First-principles data

## KLi2As in #166
r²SCAN results
optical dielectric constant calculated with r2SCAN: 5.46

## K3AgAu2Bi2 in #12
r²SCAN results
optical dielectric constant calculated with r2SCAN: 10.92

## ordered TlI0.5Br0.5 in #225
r²SCAN results
optical dielectric constant calculated with r2SCAN: 6.10

## K2NaCu3P2 in #160
r²SCAN results
optical dielectric constant calculated with r2SCAN: 8.04

## sulvanite-type Cu3TaS4 in P-43m
r²SCAN results
optical dielectric constant calculated with r2SCAN: 5.74

## vacancy-ordered double perovskite potassium hexabromopalladate(IV)
r²SCAN results
optical dielectric constant calculated with r2SCAN: 5.16

## bismuth oxyselenide in #164
r²SCAN results
optical dielectric constant calculated with r2SCAN: 10.66
experiment: Bi2O2Se (I4/mmm): electronic permittivity 13.3 (single crystal, in the basal plane, infrared reflectivity fit)

## RaHfO3 in #221
r²SCAN results
optical dielectric constant calculated with r2SCAN: 4.40

## RbAuF2 in I4/mcm
r²SCAN results
optical dielectric constant calculated with r2SCAN: 3.13

## cubic rubidium hexafluorogermanate in #225
r²SCAN results
optical dielectric constant calculated with r2SCAN: 1.99

## Na2LiPO4 in #7
r²SCAN results
optical dielectric constant calculated with r2SCAN: 2.27

## Li3BAs2Se8 in #81
r²SCAN results
optical dielectric constant calculated with r2SCAN: 7.45

## rhodium(III) oxide in #60
r²SCAN results
optical dielectric constant calculated with r2SCAN: 14.81

## K2MgSbI in #129
r²SCAN results
optical dielectric constant calculated with r2SCAN: 4.71

## Li4SrAs2 in #166
r²SCAN results
optical dielectric constant calculated with r2SCAN: 7.19

## Cs2PSe5 in #2
r²SCAN results
optical dielectric constant calculated with r2SCAN: 4.60